DFT results

Task: estimate the GGA-PBEsol result for Na2CuBi (Fm-3m) (at 8 gigapascals).
Answer: theoretical band gap 0.00 eV

Task: estimate the DFT-LDA result for cubic hafnium dioxide.
Answer: theoretical smallest direct gap 3.696 eV
Experimentally, HfO2 (monoclinic, P21/c) has a smallest direct gap of 5.61 eV (powder, 300 K, diffuse reflectance).

Q: What does r²SCAN give for AuCuSn2 (Pmma) (uniaxially strained by +3% along [010])?
A: The density of states within about 0.2 eV of the Fermi level is 0.351 states/eV per atom.

Q: What does GGA-PBEsol give for 1T-TiSe2 (P-3m1) (+1.6% biaxial strain in the (0001) plane, other dimensions held)?
A: The density of states within about 0.2 eV of the Fermi level is 0.303 states/eV per atom and the mean Fermi velocity is 3.583 10⁵ m/s.

Task: estimate the GGA-PBE result for Pb3Si5 (Pmm2) (uniaxially strained by +0.5% along [100]).
Answer: density of states within about 0.2 eV of the Fermi level 0.213 states/eV per atom

Q: What does DFT-LDA give for HfNi12Ga3 (P4/mmm) (under biaxial strain of -1% in the (001) plane)?
A: The largest spin moment on one atom is 0.013 μB, the energy relative to the unstrained cell is 1.670 meV/atom and the mean in-plane stress, positive in tension is -2.247 GPa.

Task: estimate the GGA-PBEsol result for antiperovskite Co3SnC (spin-polarized, FM).
Answer: density of states within about 0.2 eV of the Fermi level 0.822 states/eV per atom, spin polarisation near the Fermi level -7.68 % and largest spin moment on one atom 0.518 μB

Task: estimate the GGA-PBEsol result for WMo (Cmme) (under biaxial strain of -0.8% in the (001) plane).
Answer: lowest optical phonon at the zone centre (negative if imaginary) 103.2 cm⁻¹

Q: What does GGA-PBEsol give for a two-dimensional structure of Hf2Sn2SSe7?
A: The theoretical band gap is 0.00 eV.

Task: estimate the SevenNet-l3i5 (machine-learned potential) result for RuPt2Ni3Si3 (Amm2).
Answer: volume 12.6 Å³/atom

Task: estimate the PET-OMAD-S (machine-learned potential) result for NbWV2Ge8 (Pmmm).
Answer: bulk modulus 149 GPa

Q: What does r²SCAN give for BaZrTe3 (Pnma)?
A: The shear modulus (Hill average) is 19.48 GPa, the Young's modulus (Hill average) is 49.32 GPa, the Poisson's ratio (Hill average) is 0.266, the longitudinal speed of sound in a polycrystal is 3.214 km/s and the transverse speed of sound in a polycrystal is 1.815 km/s.

Q: What does rigid-ion Morse (force field) give for ZrTi3O8 (Cm) (+2.4% (100) biaxial strain, out-of-plane dimension fixed)?
A: The energy relative to the unstrained cell is 16.80 meV/atom and the mean in-plane stress, positive in tension is 8.137 GPa.

Q: What does GGA-PBEsol give for Ga2PAs (Pmn2_1) (+2% (001) biaxial strain, out-of-plane dimension fixed) (remark: without LO-TO splitting)?
A: The highest zone-center phonon is 346 cm-1.

Q: What does EAM (force field) give for Zr4Al3 (P6/mmm) (under biaxial strain of -1.2% in the (0001) plane) (remark: doubtful: it relaxed to a cell whose proportions differ from the given one's by over 8%)?
A: The volume is 20.2 Å³/atom.

Q: What does GGA-PBE give for ZrTiSiGe (Pmmm)?
A: The formation energy is -0.51 eV/atom.

Task: estimate the PET-OMAD-S (machine-learned potential) result for SnZrGe2 (P3m1).
Answer: shear modulus (Hill average) 9.52 GPa, Young's modulus (Hill average) 27.29 GPa, elastic constant C11 62.56 GPa, elastic constant C12 57.61 GPa, elastic constant C13 68.40 GPa and elastic constant C33 183.8 GPa

Q: What does GFN1-xTB (tight binding) give for Si2CGe (R3m) (+1.6% (0001) biaxial strain, out-of-plane dimension fixed)?
A: The theoretical band gap is 0.00 eV.

Task: estimate the GGA-PBEsol result for Ti12Pb2TlSn (P-6m2).
Answer: volume 17.7 Å³/atom

Q: What does GGA-PBEsol give for Cd4SeTe3 (P-4m2)?
A: The density is 5.794 g/cm³, the mean distance to the nearest neighbour is 2.753 Å, the lattice constant a is 4.535 Å, the lattice constant c is 12.70 Å and the mean distance from the Cd site to its 4 nearest neighbours is 2.769 Å.

Task: estimate the RPBE+D3 result for zinc(II) selenide.
Answer: volume 22.8 Å³/atom
In the lab, it shows a volume of 22.76 Å³/atom (diffraction).

Task: estimate the LAK result for MnFe3Pt2Pd2 (Pmmm).
Answer: density of states within about 0.2 eV of the Fermi level 0.640 states/eV per atom, spin polarisation near the Fermi level -52.34 % and largest spin moment on one atom 3.777 μB

Q: What does HSE06@PBE give for argutite (germanium oxide)?
A: The theoretical smallest direct gap is 3.760 eV.
In the lab, it shows a band gap of 4.6 eV (rutile, single crystal, spectroscopic ellipsometry).

Q: What does GGA-PBEsol give for ZrSi3C2Ge2 (R3m) (at 4 gigapascals)?
A: The volume is 14.4 Å³/atom.

Q: What does GGA-PBE give for YGa2Al3N6 (Cm)?
A: The theoretical smallest direct gap is 2.635 eV.

Q: What does r²SCAN give for HfZrSiGeO8 (Imm2)?
A: The theoretical smallest direct gap is 2.088 eV.

Task: estimate the DFT-LDA result for PbGe7 (Pmm2).
Answer: formation energy 0.11 eV/atom

Task: estimate the GGA-PBEsol result for Li2Fe2PAs (P4mm) (-2.25% [001] uniaxial strain, lateral dimensions fixed).
Answer: theoretical band gap 0.00 eV

Q: What does GGA-PBEsol give for Sc2InAlN4 (R-3m) (uniaxially strained by +1% along [0001]) (remark: without LO-TO splitting)?
A: The highest zone-center phonon is 668 cm-1.

Q: What does GGA-PBE give for ZrTaNb4N6 (P3m1) (at 15 gigapascals)?
A: The lattice constant a is 3.102 Å, the lattice constant c is 15.12 Å, the density is 9.588 g/cm³, the mean distance to the nearest neighbour is 2.179 Å, the shortest distance from Zr to its first shell of neighbours is 2.231 Å and the longest distance from Zr to its first shell of neighbours is 2.252 Å.

Q: What does HSE03 give for a two-dimensional structure of SnAsSe3 (in-plane uniaxial ε = +2.4%, ⊥ shortest lattice translation)?
A: The ionization potential is 5.41 eV.

Task: estimate the GGA-PBE result for Cs3Cl2Br (P-6m2).
Answer: density 3.298 g/cm³, mean distance to the nearest neighbour 3.573 Å, lattice constant a 4.919 Å, lattice constant c 13.20 Å and mean distance from the Cs site to its 6 nearest neighbours 3.593 Å